Calculated properties

| Compound | Symmetry | Case | Theory | Remark | Result | experiment |
|---|---|---|---|---|---|---|
| trigonal WSSe | P-3m1, No. 164 | -1.6% biaxial strain parallel to (0001) | rev-vdW-DF2 | - | calculated direct band gap 1.889 eV | WSSe (alloy, P63/mmc): optical gap 1.77 eV (1 layer, micro-photoluminescence peak) |
| Sn2S3Se | P-1 | +1.6% biaxial strain in the (100) plane, other dimensions held | HSE06+D3(BJ) | - | calculated direct band gap 1.521 eV; strain-induced change in total energy 6.043 meV/atom; mean in-plane stress σ∥ (positive = tensile) 2.555 GPa | - |
| monoclinic CaGe3S4 | Pm, No. 6 | -2.4% biaxial strain parallel to (010) | DFT-LDA | doubtful: the cells may differ in a second way, such as a distortion that only some of them made, so their differences needn't come from the stated change | calculated direct band gap 0.502 eV | - |
| hexagonal NaAuF2 | P6_3/mmc, No. 194 | lattice parameters set to NaAgF2 values | HSE06 hybrid DFT | - | calculated direct band gap 1.968 eV; median energy of optical excitations 8.307 eV | - |
| Sr2Li2HfSe5 | C2/m | -0.5% biaxial strain in the (001) plane | DFT (PBEsol) | - | calculated direct band gap 0.846 eV | - |
| RuO4 | I-42m | at 3 GPa | DFT-LDA | - | calculated direct band gap 2.046 eV | - |
| triclinic H3F2 | P1, No. 1 | at 6 GPa | DFT-LDA | - | calculated direct band gap 8.176 eV | - |
| MgZnS2 | P3m1 | -1.2% biaxial strain in the (0001) plane | DD-RSH-CAM | - | calculated direct band gap 4.452 eV | - |
| orthorhombic MgHg4SeTe4 | Imm2, No. 44 | at 1 GPa | LC-ωPBE | - | calculated direct band gap 4.737 eV | - |
| MgO | Fm-3m | - | HSE06 hybrid DFT | - | calculated direct band gap 6.630 eV | band gap 7.77 eV (rocksalt, 300 K) |
| trigonal Ga3AlP2As2 | P3m1, No. 156 | - | PBEsol+D3(BJ) | - | calculated direct band gap 1.030 eV | - |
| AuPS2 | Cm | +1.6% uniaxial strain along [001] | MGGAC | - | calculated direct band gap 1.065 eV | - |